| crystal | symmetry | functional | result | measured |
|---|---|---|---|---|
| beta-FeSi2 | - | DFT (r2SCAN) | formation energy -0.3 eV/atom | formation enthalpy = -0.269 eV/atom (298 K) |
| spinel CoCr2O4 | Fd-3m | r2SCAN+U+rVV10 | computed least direct gap 2.66 eV | band gap = 2.5 eV (single crystal, 10 K, optical conductivity onset from reflectivity) |
| SrCu2Se2 | Pnnm | HSE06+D3 | computed least direct gap 1.63 eV; density 5.95 g/cm³; energy above competing phases 80 meV/atom | - |
| BaEu2(BO3)2 | C2 | DFT (r2SCAN) | formation energy -2.9 eV/atom | - |
| NSF | P1 | r2SCAN+rVV10 | volume 17 Å³/atom | - |
| La3Au4Si4 | Immm | DFT (r2SCAN) | density 9.38 g/cm³; cohesive energy 4.75 eV/atom; states at Fermi level 0.261 per eV per atom | - |
| ZnMn2F6 | C2/m | DFT (r2SCAN) | density 4.25 g/cm³; energy above competing phases 5 meV/atom; cohesive energy 4.25 eV/atom | - |
| MnBeB | Pnma | DFT (r2SCAN) | bulk modulus 188 GPa | - |
| antiperovskite Sr3BiN | - | DFT (r2SCAN) | shear modulus 40 GPa; Young's modulus 94 GPa | - |
| TiNiAs | Pnma | DFT (r2SCAN) | bulk modulus 177 GPa | - |
| Nb5Bi4 | I4/m | DFT (r2SCAN) | magnetic moment 0.0 μB/atom | - |
| Ba2TaIrSe6 | P-3m1 | HSEsol | magnetic moment 0.0 μB/atom | - |
| FeSbS3 | Pm | r2SCAN+rVV10 | largest atomic moment 3.35 μB; magnetisation 0.00 T; lead of parallel spins over the best other order -449 meV per magnetic atom | - |
| WMoPt2 | Pmm2 | DFT (r2SCAN) | volume 15 Å³/atom | - |
| TmMn4Ge2 | Cmmm | DFT (r2SCAN) | volume 17 Å³/atom | - |
| Cu3Nb4S8 | P2/m | r2SCAN+rVV10 | density 5.64 g/cm³; energy above competing phases 33 meV/atom; cohesive energy 5.28 eV/atom; states at Fermi level 0.24 per eV per atom | - |